Simulation summary

Crystal, Space group, Case, experiment, Method, Remark, Result
Sn2TiS6, No. 12, "2D form, 1 layer", -, PBE+D3(BJ), -, CBM depth below vacuum 5.79 eV
Sn3Zr3N8, No. 166, "C_N (next to 3 Sn and 1 Zr), 1 in 16", -, SevenNet-l3i5 (machine-learned potential), -, energy of substitution 2.31 eV
Al8MoTi3, No. 38, -, -, DFT-PBEsol, -, average DOS within approximately ±0.4 eV of the Fermi level 0.555 states/eV per atom
InGaB6Sb8, Amm2, -, -, PET-OMat-S (machine-learned potential), -, heat of formation 0.39 eV per atom
zinc-blende ZnTe(110), -, 10.6 Å film, "ZnTe (zincblende, F-43m): electron affinity 3.53 eV", DFT-r2SCAN, -, CBM depth below vacuum 3.26 eV
BaCdSbF, P4/nmm, "(100) surface, 9.3 Å film", -, PBE+D3(BJ), -, CBM depth below vacuum 2.35 eV
cubic perovskite MoBaO3, No. 221, "Va_Mo⁰, 40-atom cell", -, DFT-PBE, -, average DOS within approximately ±0.4 eV of the Fermi level 0.381 states/eV per atom
MoSeTe, P63mc, "sheet, 1 layer", -, DFT-PBE, doubtful, CBM depth below vacuum 3.39 eV
PtIr3(010), No. 59, 5.8 Å film, -, DFT-PBEsol, -, average DOS within approximately ±0.2 eV of the Fermi level 1.366 states/eV per atom
HgCd4Te5, No. 82, -, "HgCd4Te5 (alloy, F-43m): band gap 1.05 eV (300 K, optical transmission)", DFT-PBEsol, -, computed largest energy gap near the Fermi level 0.345 eV; computed occupied-unoccupied gap 0.345 eV
YLi2, No. 227, "Li_Y⁰, 24-atom cell, Y-rich", -, MACE-MPA-0 (machine-learned potential), -, defect formation energy -0.36 eV
hexagonal-diamond Ge, P63/mmc, -, -, DFT-HSE06, -, computed occupied-unoccupied gap 0.115 eV
Pt3Li2B(001), No. 212, 8.4 Å film, -, BLYP, doubtful: it includes the strain energy of another functional's geometry, surface energy per unit area 1.06 J/m2
HgCdTe2(11-20), No. 156, 6.9 Å film, -, DFT-r2SCAN, -, computed VBM–CBM gap 1.72 eV
AgSO3F (silver fluorosulfate), No. 12, "2D form, 1 layer", -, DFT (LDA), -, computed VBM–CBM gap 2.13 eV
NiPdMn2(110), No. 123, 4.1 Å film, -, DFT-PBEsol, -, total magnetic moment per atom 2.23 Bohr magnetons per atom
HfMoCN, P3m1, "(11-20) surface, 7.4 Å film", -, DFT-r2SCAN, -, vacuum work function 4.06 eV
InSb3Te6, -, sheet, -, DFT-PBEsol, doubtful, ionization energy 4.92 eV
Ga4PN2As, Pmm2, -, -, DFT-PBE, -, computed VBM–CBM gap 0.00 eV
hexagonal sodium bismuthide(0001), No. 194, 19.3 Å film, "Na3Bi (P63/mmc): band gap 0.3 eV (film, 2 layers, 5 K, scanning tunnelling spectroscopy)", DFT-HSE06, -, computed lowest direct bandgap 0.409 eV
Mg5PbTeSSe4, No. 8, -, -, PET-OMat-S+D3(BJ) (machine-learned potential), -, heat of formation -1.00 eV per atom
CuSnO2, P4mm, "sheet, 1 layer", -, PBE+D3(BJ), -, vacuum work function 4.91 eV
GeSi3, No. 115, "O_i⁰, 32-atom cell", -, GFN1-xTB (tight binding), doubtful, computed largest energy gap near the Fermi level 0.320 eV; computed occupied-unoccupied gap 0.320 eV
α-quartz silica(10-10), -, 10.0 Å film, SiO2 (amorphous): electron affinity 0.9 eV (298 K), PW91, -, CBM depth below vacuum 4.07 eV